1. B20 NiSi (P213): PBE volume per atom 11.5 A^3/atom; vs measured: NiSi (Pnma): volume 12.10 Å³/atom (diffraction)
2. monoclinic CdZn4Te5 (#8): PBEsol volume per atom 29.1 A^3/atom
3. hexagonal LaThIr6B4 (#191): PET-MAD-S 1.6 (machine-learned potential) volume per atom 13.9 A^3/atom
4. monoclinic In3GaSb4 (#6): PBEsol volume per atom 33.0 A^3/atom
5. orthorhombic MgSiN2: PBE volume per atom 10.9 A^3/atom
6. monoclinic Y2ScIn3N6 (#6): PET-MAD-S 1.6 (machine-learned potential) volume per atom 15.3 A^3/atom
7. WS2 (P63/mmc): PBE+D3(BJ) volume per atom 17.4 A^3/atom; vs measured: volume 17.68 Å³/atom (diffraction)
8. SnSeS (Imma): PBE+D3(BJ) volume per atom 25.2 A^3/atom
9. monoclinic In2ClI (#12): PET-OMat-S (machine-learned potential) volume per atom 35.8 A^3/atom
10. monoclinic Fe3CoPdNi (#8): PBEsol volume per atom 11.6 A^3/atom
11. orthorhombic Nb2WMo2 (#42): r²SCAN volume per atom 16.6 A^3/atom
12. Au2BrCl (I41md): PBEsol volume per atom 26.2 A^3/atom
13. GaAl2As2Sb (Imm2): PBEsol volume per atom 24.8 A^3/atom
14. tetragonal CoNiSi4 (#123): MACE-MPA-0 (machine-learned potential) volume per atom 13.1 A^3/atom
15. CdHgZn2Se2S2 (Pm): Stillinger-Weber (force field) volume per atom 23.8 A^3/atom
16. rhombohedral GaS (#166): PBE+D3(BJ) volume per atom 21.8 A^3/atom; vs measured: GaS (P63/mmc): volume 21.57 Å³/atom (diffraction)
17. monoclinic FeCoPdNi (#6): EAM (force field) (remark: doubtful: it relaxed to a cell whose proportions differ from the given one's by over 8%) volume per atom 12.2 A^3/atom
18. tetragonal Hf4ZnSi (#97): PET-OMAD-S (machine-learned potential) volume per atom 18.5 A^3/atom
19. In3BN4 (P-43m): PBEsol volume per atom 12.4 A^3/atom
20. MnP-type PtGe: PBEsol volume per atom 16.2 A^3/atom; vs measured: volume 16.08 Å³/atom (diffraction)
21. hexagonal NbReSi (#189): MACE-MPA-0 (machine-learned potential) volume per atom 15.0 A^3/atom
22. tetragonal NaCuSe (#129): PBEsol volume per atom 18.5 A^3/atom; vs measured: volume 19.11 Å³/atom (diffraction)
23. monoclinic LiAsSe2 (#12): PBEsol volume per atom 20.5 A^3/atom; vs measured: LiAsSe2 (Cc): volume 21.74 Å³/atom (100 K, diffraction)
24. monoclinic PbSi2N4 (#6): PBEsol volume per atom 12.2 A^3/atom
25. monoclinic Al7InP4As2Sb2 (#8): PBEsol volume per atom 23.7 A^3/atom
26. monoclinic Ge4S2SeTe (#8): PET-OMat-S (machine-learned potential) (remark: doubtful: it relaxed to a cell whose proportions differ from the given one's by over 8%) volume per atom 24.1 A^3/atom
27. orthorhombic PbGeSe2 (#31): LDA volume per atom 24.8 A^3/atom
28. TaNbC2 (R-3m): PET-OMat-S (machine-learned potential) volume per atom 11.3 A^3/atom
29. hexagonal diamond Si: PBE volume per atom 20.4 A^3/atom; vs measured: Si (Fd-3m): volume 20.02 Å³/atom (300 K, diffraction)
30. silver subfluoride (Ag2F) (P-3m1): SevenNet-l3i5 (machine-learned potential) volume per atom 15.6 A^3/atom; vs measured: volume 14.56 Å³/atom (diffraction)
31. cubic Ba2ZrRuO6 (#225): PBEsol volume per atom 13.6 A^3/atom
32. tetragonal Ta4SeS (#99): PET-MAD-S 1.6 (machine-learned potential) volume per atom 18.4 A^3/atom